{"compound": "AlAs3In3P", "space_group": "R3m", "system": "uniaxial [1-100] strain of +3%", "method": "r2SCAN+D4", "V/N [Å³ per atom]": 26.4}
{"compound": "BaSi6N8O", "space_group": "Imm2", "system": "at 3 GPa", "method": "r2SCAN+SOC", "V/N [Å³ per atom]": 11.7}
{"compound": "BaSrTe2", "space_group": "R-3m", "method": "PBEsol+D3", "V/N [Å³ per atom]": 38.0}
{"compound": "AuSn", "space_group": "Fm-3m", "measured": "AuSn (P63/mmc): volume 22.35 Å³/atom (diffraction)", "method": "PBEsol", "V/N [Å³ per atom]": 22.5}